{"compound": "ordered Ba0.5Sr0.5ZrO3", "space_group": "Pmm2", "method": "r2SCAN meta-GGA", "cell volume per atom [A^3/atom]": 15}
{"compound": "t-hafnium oxide", "system": "8 GPa", "method": "MACE-MPA-0 (machine-learned potential)", "cell volume per atom [A^3/atom]": 11, "measured": "HfO2 (P21/c) at ambient pressure: volume = 11.53 Å³/atom (diffraction)"}
{"compound": "Ru4CSi3", "space_group": "R3", "method": "DFT (PBE)", "cell volume per atom [A^3/atom]": 13}
{"compound": "Ir (iridium)", "method": "DFT (PBEsol)", "cell volume per atom [A^3/atom]": 14, "measured": "volume = 14.15 Å³/atom (diffraction)"}
{"compound": "ordered Ge1.5Si1.5N4", "space_group": "C2", "method": "DFT-LDA", "cell volume per atom [A^3/atom]": 10}
{"compound": "HfMoS4", "space_group": "P-6m2", "method": "r2SCAN+D3(BJ)", "cell volume per atom [A^3/atom]": 20}
{"compound": "cubic SrTiO3", "space_group": "Pm-3m", "system": "+1.5% biaxial strain in the (001) plane", "method": "PET-OMat-S (machine-learned potential)", "cell volume per atom [A^3/atom]": 13, "measured": "unstrained SrTiO3 (Pm-3m): volume = 11.85 Å³/atom (diffraction)"}
{"compound": "PtNiGe2", "space_group": "P2_1/c", "system": "-2.4% uniaxial strain parallel to [001]", "method": "DFT (PBEsol)", "cell volume per atom [A^3/atom]": 15}